Simulation summary

According to PET-OMAD-S (machine-learned potential), Li2TiWO6 (space group R3, no. 146) has a volume of 10.0 Å³ per atom.
At the GGA-PBEsol level, Mg2SiO4 (space group Fd-3m, no. 227) (-2% isotropic strain within the (001) plane) shows a mean electron effective mass of 0.39 electron masses.
At the GGA-PBEsol level, YInN2 (space group R-3m) (at 1.5 GPa) (remark: without LO-TO splitting) shows a highest zone-center phonon frequency of 550 cm⁻¹.
At the GGA-PBE level, CaCd2As2 (space group P-3m1, no. 164) (fixed CaCd2P2 cell) shows a bulk modulus of 71 GPa.
At the GGA-PBEsol level, ordered AlIn0.5Ga0.5O3 (space group R3, no. 146) (at 6 GPa) (remark: doubtful) shows a hole mass (harmonic mean over directions) of 1.779 m_e.
According to GGA-PBE, ScTaMnCo (space group P4mm, no. 99) has a volume of 14.9 Å³ per atom.
According to HSE06 hybrid DFT, a 2D form of MoTe2 has an ionization potential of 5.20 eV.
According to r2SCAN meta-GGA, Cu2CdSnO4 (space group P-31m, no. 162) has a volume of 13.8 Å³ per atom.
At the HSE06@PBE level, Mg5ZnSe6 (space group Cmmm) shows a calculated band gap of 1.48 eV.
At the GGA-PBE level, WNb (space group Pm-3m) shows an elastic constant C44 of 67.06 GPa, a Poisson's ratio (Hill average) of 0.346, a longitudinal speed of sound in a polycrystal of 5.017 km/s, a transverse speed of sound in a polycrystal of 2.434 km/s and an elastic Debye temperature of 317.1 K.
According to DFT-LDA, SnSeTe (space group P-3m1) has a density of states within about 0.2 eV of the Fermi level of 0.471 states/eV per atom.
At the GGA-PBE level, Pb2HfSnO6 (space group I4mm, no. 107) shows a mean electron effective mass of 0.33 electron masses.
At the GGA-PBE level, ordered Hf0.5Zr0.5N (space group C2/m, no. 12) shows a density of states within about 0.4 eV of the Fermi level of 0.309 states/eV per atom.
At the HSEsol level, a 2D form of GeC (+0.8% uniaxial strain along the shortest lattice vector) shows an electron affinity of 2.54 eV.
According to LDA+U, Pb3Sn2TiO9 (space group Pm) has a volume of 13.2 Å³ per atom.
At the GGA-PBE level, sphalerite (ZnS) (biaxially strained by +2.4% in the (001) plane, cell otherwise fixed) shows a static dielectric constant of 10.2. Experiment gives unstrained ZnS (sphalerite, F-43m) a static permittivity of 8.3 (mineral).
According to PET-OMat-S (machine-learned potential), ordered Ta0.5Nb0.5Co2 (space group F-43m, no. 216) has a bulk modulus of 209 GPa.
According to HSE06@PBE, a 2D form of W2MoS6 has an electron affinity of 3.50 eV.
According to GGA-PBEsol, hcp Ru has a lattice constant a of 2.689 Å, a lattice constant c of 4.250 Å, a density of 12.61 g/cm³, a mean distance to the nearest neighbour of 2.632 Å, a shortest distance from Ru to its first shell of neighbours of 2.632 Å and a longest distance from Ru to its first shell of neighbours of 2.689 Å. In the lab, Ru (P63/mmc) shows a = 2.706, c = 4.281 Å (single crystal, 293 K, X-ray diffraction) and a density of 12.2 g/cm³ (hexagonal close packed).
At the PBE+D3 level, trigonal Se shows a volume of 26.0 Å³ per atom. As measured, it has a volume of 27.26 Å³/atom (diffraction).
At the mBJ level, MgZn2O3 (space group Cmc2_1, no. 36) shows a calculated band gap of 3.16 eV. As measured, MgZn2O3 (alloy, P63mc) has a band gap of 3.99 eV (film, optical transmission).
According to SevenNet-l3i5 (machine-learned potential), In2Al5Sb7 (space group I-4m2, no. 119) has a volume of 32.0 Å³ per atom.
At the r2SCAN meta-GGA level, ordered Ge0.25Si0.75O2 (space group P-4m2, no. 115) shows a mean electron effective mass of 0.59 electron masses.
At the GGA-PBEsol level, Ag3Cu2NiSn2 (space group Pmm2) shows a volume of 15.8 Å³ per atom.